Simulation summary

crystal	symmetry	case	method	volume per atom [Å³ per atom]	measured
MgCdZn2O4	Cm	-1.5% uniaxial strain along [010]	DFT (PBEsol)	12.8	-
ordered Hf$_{0.5}$Ti$_{0.5}$NbSi$_2$	Pm	-	DFT (PBEsol)	15.3	-
KLaSn2O6	P4/mmm	at 10 GPa	CHGNet 0.3.0 (machine-learned potential)	13.1	-
Nb$_2$Se$_8$I	I422	-	PET-MAD-S 1.6 (machine-learned potential)	27.9	-
Cs$_2$CuNbSe$_4$	Fddd	1.5 GPa	DFT (PBEsol)	30.1	Cs2CuNbSe4 (Fddd) at ambient pressure: volume = 33.39 Å³/atom (293 K, diffraction)
InCuGa$_2$O$_4$	P$\bar{6}$m2	-	MACE-MPA-0 (machine-learned potential)	12.4	-
PbHfO$_2$	R3m	-	DFT (PBEsol)	18.1	-
ordered Si$_{0.5}$Sn$_{0.5}$	P$\bar{3}$m1	-	GFN1-xTB (tight binding)	26.4	-
MnFe2CoNi8	Pmmm	-	DFT-LDA	10.3	-
HfMoN2	P-3m1	-	DFT (PBE)	11.0	-
PtNi$_3$Ge$_4$	P4/mmm	15 GPa	RPBE	13.1	-
NbAs (niobium arsenide)	I4$_1$md	uniaxial strain ε = +3.6% along [001]	SevenNet-l3i5 (machine-learned potential)	18.1	unstrained NbAs (I41md): volume = 17.39 Å³/atom (diffraction)
Ga$_3$Sn	Cm	-	DFT (PBEsol)	21.7	-
ordered WSe$_{1.75}$S$_{0.25}$	Cm	-2% (001) biaxial strain	GFN1-xTB (tight binding)	18.0	-
ReSTe	R3m	2 GPa	PBE+D3(BJ)	19.1	ReSTe (F-43m) at ambient pressure: volume = 21.11 Å³/atom (296 K, diffraction)
HfMn$_3$Fe$_3$Ge$_6$	P2	uniaxial strain ε = -1% along [100]	DFT (PBEsol)	13.2	-